Calculated properties

Task: estimate the DFT-r2SCAN result for FePd2Au [I4/mmm].
Answer: volume 15 Å^3/atom

Q: What does DFT-r2SCAN give for Rb3ZnSbSe [R3m]?
A: The volume is 43 Å^3/atom.

Q: What does r²SCAN+rVV10 give for Fr2RaSrBi2 [P-4m2]?
A: The volume is 54 Å^3/atom.

Task: estimate the r²SCAN+U result for BeMnO3 [R-3].
Answer: volume 9 Å^3/atom

Q: What does DFT-r2SCAN give for MnFePd2 [P4/mmm]?
A: The volume is 14 Å^3/atom.

Q: What does DFT-r2SCAN give for Ag3ZnFe3F14 [R-3m]?
A: The volume is 14 Å^3/atom.

Q: What does DFT-r2SCAN give for Fe3TcO8 [C2]?
A: The volume is 11 Å^3/atom.

Task: estimate the DFT-r2SCAN result for Sr3GaO2 [I4mm].
Answer: volume 21 Å^3/atom

Q: What does r²SCAN+U give for NiPd2O3 [C2/m]?
A: The volume is 12 Å^3/atom.

Q: What does r²SCAN+rVV10 give for MgZnNiPtS4 [P1]?
A: The volume is 17 Å^3/atom.

Q: What does DFT-r2SCAN give for Ni2TaSi [Pnma]?
A: The volume is 13 Å^3/atom.

Task: estimate the r²SCAN+rVV10 result for Ir2VO7 [P2/c].
Answer: volume 10 Å^3/atom

Task: estimate the r²SCAN+rVV10 result for Bi2B9S9 [P-1].
Answer: volume 17 Å^3/atom

Q: What does r²SCAN+rVV10 give for ZnSnSb2 [Pmma]?
A: The volume is 31 Å^3/atom.

Task: estimate the DFT-r2SCAN result for ThCo4Si [P-6m2].
Answer: volume 14 Å^3/atom

Task: estimate the r²SCAN+rVV10 result for CuSc2O3(TeO3) [Pc].
Answer: volume 12 Å^3/atom

Q: What does DFT-r2SCAN give for Sr3BiO5 [P21/m]?
A: The volume is 17 Å^3/atom.

Q: What does r²SCAN+U give for CrO(PO4) [Pnma]?
A: The volume is 12 Å^3/atom.

Q: What does DFT-r2SCAN give for tungsten diboride [Pnma]?
A: The volume is 9 Å^3/atom.
Measurements on WB2 (P6/mmm) find a volume of 8.03 Å³/atom (diffraction).

Q: What does DFT-r2SCAN give for Mn22CoB6 [C2]?
A: The volume is 11 Å^3/atom.

Task: estimate the r²SCAN+rVV10 result for Zn2SnSiN4 [P42/nnm].
Answer: volume 12 Å^3/atom

Q: What does r²SCAN+U give for NaNiVF7 [Imma]?
A: The volume is 14 Å^3/atom.

Q: What does r²SCAN+U+rVV10 give for Mg2MnSnO6 [R-3]?
A: The volume is 10 Å^3/atom.

Task: estimate the DFT-r2SCAN result for AlGe4 [P-1].
Answer: volume 22 Å^3/atom